Simulation summary

chalcopyrite BeSnAs2 (space group I-42d)
functional: r2SCAN
electron effective mass for density of states calculations: 0.64 m_e
density of states effective mass of holes m_dh: 0.75 m_e
⟨m_h*⟩ (r²SCAN): 0.32 m_e
minimum energy separation to the next conduction band for states near the CBM: 0.11 eV
lightest principal electron mass: 0.23 m_e
effective electron mass m_n* in the direction of largest mass: 1.34 m_e

Cu₁₅Te₈ (copper telluride) (space group P3m1)
functional: r2SCAN
density ρ: 7.47 g/cc
energy relative to competing phases: 20 meV atom⁻¹
atomisation energy per atom: 3.39 eV/atom
total density of states (TDOS) at E_F: 0.21 per eV per atom

aluminium monosulfide (space group R3m)
functional: HSE06
calculated smallest direct gap: 3.34 eV

Ca₂₃ZnHf₄O₃₂ (calcium zinc hafnium oxide) (space group Amm2), (011) slab
functional: r2SCAN
surface energy per unit area: 0.81 J/m²

HfTi2P (space group Cmcm), (130) surface
functional: RPBE
N adsorption energy (RPBE): -3.45 eV

ordered Zr₀.₅Ti₀.₅Te₂ (space group P2/m)
functional: vdW-DF3-opt2
cell volume per atom: 27.9 Å3/atom

ordered Bi₂Te₂.₅S₀.₅ (space group C2/m)
functional: r2SCAN+rVV10
calculated band-gap energy: 0.54 eV

Sc₄GeS₂ (space group Cmcm)
functional: r2SCAN
bulk modulus K: 95 GPa

Ca15Bi32SnO64 (space group C2/m)
functional: r2SCAN+rVV10
total magnetic moment per atom: 0.00 μB/atom

anhydrous carnotite (KUVO₆)
functional: r2SCAN
formation energy of a surface O vacancy: 3.87 eV

LaPdGa6 (space group P4/mmm)
functional: a learned potential, on slabs that it relaxed and DFT didn't
mean surface energy γ of the equilibrium morphology (slabs relaxed by ML force field, not by DFT): 1.14 J/m²
area fraction of the dominant facet family in the Wulff shape (MLIP-relaxed slabs, no DFT relaxation): 43 %
flatness of the equilibrium crystal shape from slabs relaxed with a machine-learning potential rather than DFT: 1.01
equilibrium morphology elongation (slabs optimised with an ML potential, not with DFT): 1
Wulff shape sphericity (MLIP-relaxed slabs, no DFT relaxation): 0.95

MnSn8Ge7F48 (space group Fmmm)
functional: r2SCAN0
remark: the magnetic order is undecided
maximum atomic magnetic moment μ_max: 2.62 μB
saturation magnetization: 0.03 T

LaAuO₂ (lanthanum gold oxide) (space group R3̄m)
functional: r2SCAN
cell volume per atom: 19.4 Å3/atom

ordered Mg₀.₁₂₅Zn₀.₈₇₅O (001) (space group Cm), same facet, different termination
functional: r2SCAN
surface energy per unit area: 1.20 J/m²

Tl₂Cu₂Zr₃Se₈ (thallium copper zirconium selenide) (space group C2/m)
functional: r2SCAN
high-frequency dielectric constant ε_∞ (r2SCAN): 10.88

intermetallic K₂PbBi₂ (space group C2/m)
functional: r2SCAN+rVV10
cell volume per atom: 37.8 Å3/atom

ZnBe₂Se₃ (zinc beryllium selenide) (space group Cc)
functional: a hybrid's calculation of manganese's light (HSE06 ΔSCF on r2SCAN+U's structure, scaled to measurement)
Mn²⁺ emission energy: 2.053 eV

BiNb₂O₆F (110) (space group Imma)
functional: HSE06, as a correction to r2SCAN+rVV10
remark: the crystal distorts in a learned potential
HSE06-calculated ionization energy (IE): 8.09 eV
electron affinity χ calculated with HSE06: 4.53 eV

Mg2GaSbN4 (space group Pmn21), interstitial Co
functional: r2SCAN, against HSE06's band edges
donor energy level below the bottom of the conduction band: 0.01 eV
deepest defect transition level, from the nearer of the VBM and CBM: 1.23 eV

MgAs₂ (magnesium arsenide) (space group I4₁22)
functional: G0W0 from r2SCAN
onset energy of fast electron-initiated impact ionization (G0W0): 5 eV
hole energy at the onset of rapid impact ionization from G₀W₀: 3.8 eV
G0W0 quasiparticle lifetime of electrons 15 eV above the conduction band minimum: 0.45 fs
calculated G0W0 band gap used for the impact ionization rates: 1.72 eV

intermetallic Zr₂Zn₃Al (112̄0) (space group R3̄m)
functional: r2SCAN
WF: 4.19 eV

Sr₂Bi₂O₅ (strontium bismuth oxide) (space group P2₁/m), (100) slab
functional: r2SCAN
ionisation energy: 5.20 eV

CdZn₂Te₃ (cadmium zinc telluride) (space group Cc)
functional: r2SCAN+rVV10
cell volume per atom: 30.2 Å3/atom

Hf₇Sn₈TaF₄₈ (hafnium tin tantalum fluoride) (space group I4/mmm)
functional: r2SCAN0
remark: the magnetic order is undecided
total magnetic moment per atom: 0.02 μB/atom